1. ordered CsTa0.5Nb0.5O3 (space group P4/mmm, #123): r²SCAN (remark: without LO-TO splitting) maximum zone-center phonon frequency (no LO-TO splitting) 660 1/cm
2. hexagonal iron(II) selenide (space group P63/mmc, #194): GGA-PBEsol (remark: without LO-TO splitting) maximum zone-center phonon frequency (no LO-TO splitting) 222 1/cm
3. CSTiW (space group P-6m2, #187): GGA-PBEsol average volume per atom 12.3 Å3/atom
4. Al4BGaN6 (space group Cm, #8): GGA-PBE electron effective mass m* 0.35 mₑ
5. ordered Ba0.5Sr0.5Mg2Sb2 (space group P-3m1, #164), on the lattice of BaSrMg4Bi4: GLLB-SC hole eff. mass (directional harmonic avg.) 0.285 mₑ
6. Ge2O8SiZr (space group Cmmm, #65): HSE06@PBE calculated VBM–CBM gap 4.04 eV
7. cubic perovskite cesium cadmium chloride, +3% biaxial strain in the (001) plane: PBE+D3 calculated lowest direct band-gap energy E_dir 1.887 eV [experiment: unstrained CsCdCl3 (P63/mmc): optical gap = 4.75 eV (optical absorption)]
8. zirconium nitride (space group P63/mmc, #194), started as P-3m1: GGA-PBE (remark: doubtful: it includes the strain energy of another functional's geometry) ΔEf -1.71 eV per atom [experiment: ZrN (Fm-3m): formation enthalpy = -365.3 kJ/mol (298 K, NIST-JANAF thermochemical tables)]
9. BaCaHf2O6 (space group P4/mmm), on the lattice of BaPbHf2O6: HSE06@PBE calculated VBM–CBM gap 5.37 eV
10. ordered In1.5Al0.5O3 (space group Cm, #8): DFT-LDA (remark: doubtful: it includes the strain energy of another functional's geometry) ΔEf -2.14 eV per atom
11. ordered Ge0.5Sn0.5O2 (space group F-43m, #216): revPBE average volume per atom 26.4 Å3/atom
12. Ti6AgAu (space group P4/mmm), P4/mmm order with 33% unlike pairs: vdW-DF-C09 DOS within ~0.4 eV of EF 1.563 states/eV per atom